SevenNet-0 (machine-learned potential) run on RuCo2Ni2Si10 (I4mm) (remark: without LO-TO splitting) finished: top zone-centre optical mode = 374 1/cm
DFT-r2SCAN run on HfTiMo2Si8 (#6), +0.8% biaxial strain in the (100) plane finished: density of states N(E) averaged over approximately E_F ± 0.4 eV = 0.374 states/eV per atom, E_strained − E_unstrained = 1.447 meV atom⁻¹, mean in-plane normal stress in the tension-positive convention = 1.969 GPa
PET-MAD-S 1.6 (machine-learned potential) run on Ga2NAs (#216) finished: atomic volume = 17 Å³/atom
DFT-PBE run on BaCaZr2O6 (#123) finished: formation energy = -3.2 eV atom⁻¹
SevenNet-l3i5 (machine-learned potential) run on BaSrTiSnO6 (#82) finished: atomic volume = 13 Å³/atom
DFT-PBE run on epsilon-AuSn2, -0.75% biaxial strain in the (001) plane finished: atomic volume = 25 Å³/atom [experiment: unstrained AuSn2 (Pbca): volume 23.72 Å³/atom (diffraction)]
PET-OMat-S+D3(BJ) (machine-learned potential) run on WMoS2Te2 (P-6m2), +1.5% biaxial strain in the (0001) plane finished: E_strained − E_unstrained = 5.934 meV atom⁻¹, mean in-plane normal stress in the tension-positive convention = 3.013 GPa
DFT (LDA) run on WMo2 (P-3m1) finished: unit-cell parameter a = 4.412 Å, unit cell dimension c = 2.700 Å, calculated density = 13.71 g cm⁻³, mean nearest-neighbor separation = 2.699 Å
DFT-PBE run on Ti3VO8 (#65) finished: net magnetic moment μ = 0.1 μB/atom
DFT-r2SCAN run on B2NP (#156) finished: elastic tensor component C33 = 680.8 GPa, elastic tensor component C44 = 177.5 GPa, Poisson's ratio (Hill) = 0.162, calculated Vickers hardness (empirical relation) = 29.73 GPa, longitudinal wave velocity of the polycrystalline aggregate = 12.46 km s⁻¹, polycrystalline transverse sound velocity = 7.910 km s⁻¹
SevenNet-l3i5 (machine-learned potential) run on ZrMnAuIn (P4mm), +1% biaxial strain in the (110) plane (remark: doubtful: it relaxed to a cell whose proportions differ from the given one's by over 8%) finished: E_strained − E_unstrained = 1.526 meV atom⁻¹, mean in-plane normal stress in the tension-positive convention = 1.291 GPa
DFT-PBE run on PbSi2Ge3 (#8) finished: bulk modulus = 55 GPa
rev-vdW-DF2 run on SnSi5Ge6 (#8) finished: hole effective mass (harmonic mean over directions) = 0.127 m0
DFT-r2SCAN run on Hf8C3N3 (#12), -1% biaxial strain in the (001) plane finished: largest Hf–ligand distance in the first coordination shell = 2.335 Å, relative change in the (001) interplanar spacing = 0.901 %
DFT-PBEsol run on Ga4PN3 (#215) finished: formation energy = -0.3 eV atom⁻¹
DFT-PBEsol run on MoPtNi (#44) finished: calculated density = 14.37 g cm⁻³, mean nearest-neighbor separation = 2.621 Å, unit-cell parameter a = 2.697 Å, lattice constant b = 3.756 Å, unit cell dimension c = 7.983 Å, mean Mo-site bond distance (CN = 12) = 2.670 Å
PET-OMAD-S (machine-learned potential) run on ordered Si0.5Ge0.5 (#164), +4.5% biaxial strain in the (0001) plane, other dimensions held (remark: without LO-TO splitting) finished: top zone-centre optical mode = 422 1/cm [experiment: Si0.5Ge0.5 (diamond-type random alloy, Fd-3m): highest zone-centre phonon 490 cm⁻¹ (film, 300 K, Raman scattering)]
PET-MAD-S 1.6 (machine-learned potential) run on InGa2P3 (#44), +2% biaxial strain in the (001) plane finished: E_strained − E_unstrained = 5.965 meV atom⁻¹, mean in-plane normal stress in the tension-positive convention = 2.129 GPa
DFT-PBEsol run on ordered Hf0.8Zr0.2S2 (#12) finished: calculated density = 6.866 g cm⁻³, mean nearest-neighbor separation = 2.520 Å, unit-cell parameter a = 11.82 Å, lattice constant b = 4.672 Å, unit cell dimension c = 11.19 Å, interaxial angle β in the conventional cell = 118.2 °
DFT-PBEsol run on CoWP (#62), +1% uniaxial strain along [010] finished: largest Co–ligand distance in the first coordination shell = 2.320 Å, mean ε_trans = -0.313 %
DFT-HSE06 run on ZrMoN2 (#164) finished: theoretical band gap E_g = 0.0 eV
DFT-HSE06 run on GeSc2Se4, sheet, +1.5% biaxial strain in its plane finished: theoretical band gap E_g = 0.4 eV
MACE-MPA-0 (machine-learned potential) run on L12 TaCo3 (Pm-3m) finished: Hill-averaged shear modulus G_H = 116.6 GPa, modulus of elasticity (Hill average) = 301.1 GPa, elastic tensor component C11 = 343.2 GPa, elastic tensor component C12 = 189.6 GPa, elastic tensor component C44 = 154.2 GPa, Poisson's ratio (Hill) = 0.292
DFT-PBE run on ZrWGe2 (#59) (remark: doubtful: it includes the strain energy of another functional's geometry) finished: formation energy = 0.0 eV atom⁻¹